At the r²SCAN level, Sr<sub>2</sub>Cu<sub>2</sub>ZnAl (Ibam, No. 72) shows a volume of 23.9 Å³/atom. At the r²SCAN level, Rb<sub>2</sub>MoAs<sub>2</sub>O<sub>9</sub> (P-1, No. 2) shows a volume of 17.0 Å³/atom. At the r2SCAN+rVV10 level, Na<sub>2</sub>PbHfCl<sub>8</sub> (P2/m, No. 10) shows a volume of 27.1 Å³/atom. At the r²SCAN level, SmAuAl (Pnma, No. 62) shows a volume of 21.6 Å³/atom. At the r2SCAN+rVV10 level, CaSnCl<sub>6</sub> (C2/m, No. 12) shows a volume of 26.9 Å³/atom. At the r²SCAN level, Zr<sub>2</sub>FeP (P2<sub>1</sub>/m, No. 11) shows a volume of 17.1 Å³/atom. According to r2SCAN+U, Ba<sub>2</sub>V<sub>2</sub>F<sub>11</sub> (P3<sub>2</sub>, No. 145) has a volume of 17.8 Å³/atom. According to r²SCAN, Cs2(H3PO4)(SeO4) (P21/c) has a volume of 16.4 Å³/atom. At the r2SCAN+rVV10 level, Rb4Ac3PuS8 (R-3m) shows a volume of 31.5 Å³/atom. According to r²SCAN, WMo4Cr (P4/mmm) has a volume of 15.1 Å³/atom. At the r²SCAN level, Ta<sub>4</sub>Pt<sub>5</sub>Zn (P4/mmm, No. 123) shows a volume of 15.7 Å³/atom. At the r²SCAN level, Sr2Rh4Sn3 (Cmce) shows a volume of 20.7 Å³/atom. At the r2SCAN+rVV10 level, C28H12F4I2N2 (P-1) shows a volume of 11.7 Å³/atom. Measurements on it find a volume of 12.53 Å³/atom (293 K, diffraction). According to r²SCAN, Zr<sub>6</sub>Cu<sub>7</sub>Zn<sub>16</sub> (Fm-3m, No. 225) has a volume of 14.9 Å³/atom. According to r²SCAN, ScCoNiP<sub>2</sub> (I-4m2, No. 119) has a volume of 12.8 Å³/atom. According to r²SCAN, CaFePdAs<sub>2</sub> (I-4m2, No. 119) has a volume of 18.5 Å³/atom. At the r²SCAN level, Ca<sub>6</sub>Zn<sub>2</sub>N (P2<sub>1</sub>/c, No. 14) shows a volume of 27.9 Å³/atom. According to r²SCAN, CaY<sub>2</sub>Cu (P4/mmm, No. 123) has a volume of 29.2 Å³/atom. At the r²SCAN level, Ce4Ni6Al23 (C2/m) shows a volume of 16.6 Å³/atom. According to r²SCAN, Mg<sub>4</sub>PtAg (C2/m, No. 12) has a volume of 18.3 Å³/atom. According to r²SCAN, La2Ni4GaSi (P-3m1) has a volume of 17.9 Å³/atom. At the r²SCAN level, Y<sub>2</sub>NiPd (Pmc2<sub>1</sub>, No. 26) shows a volume of 21.2 Å³/atom. At the r2SCAN+U level, K<sub>3</sub>MoO<sub>4</sub> (Pmn2<sub>1</sub>, No. 31) shows a volume of 21.0 Å³/atom. At the r²SCAN level, Ca<sub>2</sub>Ag<sub>6</sub>Al<sub>3</sub> (R-3c, No. 167) shows a volume of 20.1 Å³/atom. According to r²SCAN, NaPrFeH<sub>6</sub> (P3m1, No. 156) has a volume of 9.3 Å³/atom. At the r²SCAN level, BaPt2ZnIn (I-4m2) shows a volume of 22.6 Å³/atom. At the r²SCAN level, Ba2PuO6 (C2/m) shows a volume of 17.6 Å³/atom. At the r²SCAN level, Sr3In8Al3 (Immm) shows a volume of 26.3 Å³/atom. According to r2SCAN+rVV10, Pb<sub>7</sub>SBr<sub>12</sub> (R-3, No. 148) has a volume of 35.8 Å³/atom. At the r²SCAN level, Hf<sub>2</sub>NbBi (P4/mmm, No. 123) shows a volume of 21.4 Å³/atom. According to r²SCAN, CrCo5 (Amm2) has a volume of 10.9 Å³/atom. At the r2SCAN+rVV10 level, RbAgGa<sub>2</sub>Br<sub>8</sub> (P-3, No. 147) shows a volume of 31.0 Å³/atom.